Crystal  Symmetry  Functional  Result  measured
Ti2Zn3Al3  Pmmm  r2SCAN, quasi-harmonic to first order  αV/3 at 300 K (r2SCAN) 11.5 ppm/°C; average linear thermal expansion coefficient from 300 to 1000 K calculated with r2SCAN 12.5 ppm/°C; Grüneisen γ (300 K, r²SCAN) 1.56; r2SCAN thermal pressure coefficient at 300 K 3.92 MPa/K  -
cubic Au3Lu3Sb4  I-43d  r2SCAN, quasi-harmonic to first order  αV/3 at 300 K (r2SCAN) 14.1 ppm/°C; average linear thermal expansion coefficient from 300 to 1000 K calculated with r2SCAN 14.3 ppm/°C; Grüneisen γ (300 K, r²SCAN) 2.19; r2SCAN thermal pressure coefficient at 300 K 3.76 MPa/K  -
monoclinic BeLi6O4  C2/c  r2SCAN, quasi-harmonic to first order  αV/3 at 300 K (r2SCAN) 23.5 ppm/°C; Grüneisen γ (300 K, r²SCAN) 1.60; r2SCAN thermal pressure coefficient at 300 K 5.57 MPa/K  -
LaRhSn  P-62m  r2SCAN, quasi-harmonic to first order  αV/3 at 300 K (r2SCAN) 12.7 ppm/°C; average linear thermal expansion coefficient from 300 to 1000 K calculated with r2SCAN 13.0 ppm/°C; Grüneisen γ (300 K, r²SCAN) 2.09; r2SCAN thermal pressure coefficient at 300 K 3.73 MPa/K  -
elpasolite-type FeLiK2F6  -  r2SCAN, quasi-harmonic to first order  αV/3 at 300 K (r2SCAN) 32.0 ppm/°C; Grüneisen γ (300 K, r²SCAN) 1.74; r2SCAN thermal pressure coefficient at 300 K 4.92 MPa/K  -
monoclinic scandium aluminate  C2/m  r2SCAN, quasi-harmonic to first order  αV/3 at 300 K (r2SCAN) 4.4 ppm/°C; average linear thermal expansion coefficient from 300 to 1000 K calculated with r2SCAN 6.0 ppm/°C; Grüneisen γ (300 K, r²SCAN) 0.86; r2SCAN thermal pressure coefficient at 300 K 2.19 MPa/K  ScAlO3 (Pnma): linear thermal expansion coefficient 9 10⁻⁶/K (283 to 1373 K, high-temperature X-ray powder diffraction)
cubic VCsN2  Fd-3m  r2SCAN, quasi-harmonic to first order  αV/3 at 300 K (r2SCAN) 2.5 ppm/°C; average linear thermal expansion coefficient from 300 to 1000 K calculated with r2SCAN 3.6 ppm/°C; Grüneisen γ (300 K, r²SCAN) 0.47; r2SCAN thermal pressure coefficient at 300 K 0.86 MPa/K  -
orthorhombic BiSrRb  Pnma  r2SCAN, quasi-harmonic to first order  αV/3 at 300 K (r2SCAN) 19.8 ppm/°C; Grüneisen γ (300 K, r²SCAN) 1.21; r2SCAN thermal pressure coefficient at 300 K 1.11 MPa/K  -
SiOS  I41/a  r2SCAN, quasi-harmonic to first order  αV/3 at 300 K (r2SCAN) 9.5 ppm/°C; average linear thermal expansion coefficient from 300 to 1000 K calculated with r2SCAN 10.6 ppm/°C; Grüneisen γ (300 K, r²SCAN) 0.30; r2SCAN thermal pressure coefficient at 300 K 0.47 MPa/K  -
tetragonal PtRh5Hf2B  I4mm  r2SCAN, quasi-harmonic to first order  αV/3 at 300 K (r2SCAN) 7.6 ppm/°C; average linear thermal expansion coefficient from 300 to 1000 K calculated with r2SCAN 8.2 ppm/°C; Grüneisen γ (300 K, r²SCAN) 2.08; r2SCAN thermal pressure coefficient at 300 K 5.50 MPa/K  -
L12 Ni3Fe  Pm-3m  r2SCAN, quasi-harmonic to first order  αV/3 at 300 K (r2SCAN) 10.3 ppm/°C; average linear thermal expansion coefficient from 300 to 1000 K calculated with r2SCAN 11.0 ppm/°C; Grüneisen γ (300 K, r²SCAN) 1.81; r2SCAN thermal pressure coefficient at 300 K 6.40 MPa/K  -
YNbN2  R3m  r2SCAN, quasi-harmonic to first order  αV/3 at 300 K (r2SCAN) 5.5 ppm/°C; average linear thermal expansion coefficient from 300 to 1000 K calculated with r2SCAN 6.6 ppm/°C; Grüneisen γ (300 K, r²SCAN) 1.49; r2SCAN thermal pressure coefficient at 300 K 3.80 MPa/K  -